First-principles data

With HSE06 hybrid DFT, we obtain for PbNiO3 [R3c] a bandgap calculated with the HSE06 hybrid functional of 1.03 eV.
Calculations on ZnSiTe3 [Pcca] with r2SCAN+rVV10 yield a magnetic moment per atom of 0.0 μ_B/atom.
Calculations on rocksalt MnO [Fm-3m] with HSE06 hybrid DFT yield a maximum local magnetic moment of 4.25 μ_B, a saturation magnetisation μ_0M_s of 0.00 T and a FM stabilisation energy against the most favourable competing order of -89 meV per magnetic atom. When it is measured, the ordered moment is 4.55 μB (rhombohedrally distorted rocksalt, antiferromagnetic, for Mn, 7.7 K, neutron powder diffraction).
With r2SCAN+rVV10, we obtain for Cs2BeMn2Se4 [P42/nnm] a mean atomic volume of 28 A^3/atom.
Calculations on HfPtGe [Pnma] with r2SCAN meta-GGA yield a bulk modulus B of 190 GPa.
With r2SCAN meta-GGA, we obtain for LaRhSn2 [Cmcm] a crystal density of 8.37 g/cm3, a decomposition energy (negative if stable) of 26 meV per atom, a crystal binding energy relative to isolated atoms of 4.79 eV/atom and a DOS at EF of 0.35 per eV per atom.
Calculations on K2MnCl4 [Cmce] with r2SCAN+U+rVV10 yield an E_f of -2.0 eV/atom.
With r2SCAN meta-GGA, we obtain for pyrochlore NaSbO3 a crystal density of 4.74 g/cm3, a decomposition energy (negative if stable) of 40 meV per atom and a crystal binding energy relative to isolated atoms of 4.18 eV/atom. In experiments on NaSbO3 (R-3), the density is 4.8 g/cm³ (powder, commercial grade, about 95% pure).
With r2SCAN meta-GGA, we obtain for LiLaC4 [C2] a crystal density of 3.19 g/cm3 and a crystal binding energy relative to isolated atoms of 5.86 eV/atom.
Calculations on LaCrO4 [P6222] with r2SCAN+U yield a theoretical electronic band gap of 0.3 eV.
Calculations on KMg2InCl6 [Pmn21] with r2SCAN meta-GGA yield an E_f of -1.9 eV/atom.
With HSE06 hybrid DFT, we obtain for ThSe2S [Pnma] a theoretical direct band gap of 2.37 eV.
With r2SCAN+U, we obtain for K2NiF4-type K2CoF4 a ferromagnetic stabilization energy at fixed geometry of -36.3 meV per magnetic atom, a change in the magnetic energy difference (antiparallel minus parallel) per 1% volume increase of 1.07 meV per magnetic atom, a moment magnitude with parallel spin alignment relative to that with antiparallel alignment of 1.01 and a relative volume excess of the ferromagnetic state over the antiparallel spin state of 0.30 %.
With HSE06 hybrid DFT, we obtain for Ca2PbI6 [P-31m] a theoretical electronic band gap of 4.0 eV.
Calculations on SrTiF6 [R-3m] with DFT (PBEsol) yield a mean atomic volume of 13 A^3/atom.
With r2SCAN meta-GGA, we obtain for α-BaZr(PO4)2 [C2/m] a bulk modulus B of 61 GPa.